Simulation summary

crystal  symmetry  system  theory  remark  result  observed
monoclinic NaLa2TlTe4  #10  -  r2SCAN meta-GGA  -  direction-averaged hole mass m_h (harmonic mean) 0.333 m_0  -
tetragonal YLuSb  #129  -  DFT (PBEsol)  -  formation enthalpy -0.9 eV atom⁻¹  -
orthorhombic Ge2SeS3  #26  -  SG4  -  193 nm refractive index 1.258; optical extinction coefficient at a wavelength of 193 nm 2.155  -
YSeCl  Pmmn  -  MN15  -  computed minimum direct energy gap 4.676 eV  -
rhombohedral LaNiO3  -  +1.2% uniaxial strain along [1-100]  optB88-vdW  doubtful: the differences between the cells may be largely numerical noise or rounding  density of states within about 0.2 eV of the Fermi energy 0.315 states/eV per atom  -
tetragonal Na2Sc2As2O  #139  -  r2SCAN+rVV10  -  formation enthalpy -1.7 eV atom⁻¹  -
BaHSI  P63mc  -  r2SCAN meta-GGA  -  volume per atom 34 Å3/atom  -
rhombohedral Na4CuI5  #166  -  mBJ  -  electron effective mass 0.74 m_0  -
tetragonal LaMn2SiGeC  #99  -  WC  -  total magnetic moment per atom 0.7 Bohr magnetons per atom  -
CaPb2S3  P-3m1  -  r2SCAN meta-GGA  -  electron effective mass 0.26 m_0  -
triclinic C18H14O2Se2  #2  +1.5% biaxial strain in the (001) plane  r2SCAN+D3(BJ)  doubtful  electron effective mass 1.08 m_0  -
hexagonal UCo6Ge6  #191  +2.4% uniaxial strain along [11-20], other dimensions held  DFT (PBEsol)  doubtful  density of states within about 0.4 eV of the Fermi energy 1.033 states/eV per atom  -
C7H5F2NO  P21  at 4 GPa  r2SCAN+D3(BJ)  -  wavenumber of the lowest-lying optical phonon at the Brillouin zone centre (negative if imaginary) 77.28 cm^-1  -
orthorhombic SrScS2  #74  P-1 order  r2SCAN meta-GGA  -  formation enthalpy -2.2 eV atom⁻¹  -
hexagonal Pt3In2  #194  -3% uniaxial strain along [1-100], other dimensions held  r2SCAN meta-GGA  -  computed band gap 0.0 eV  unstrained Pt3In2 (P63/mmc): band gap = 0 eV (a metal, no gap)
monoclinic VIrSe4  #12  -  HSE06 hybrid DFT  -  computed band gap 0.0 eV  -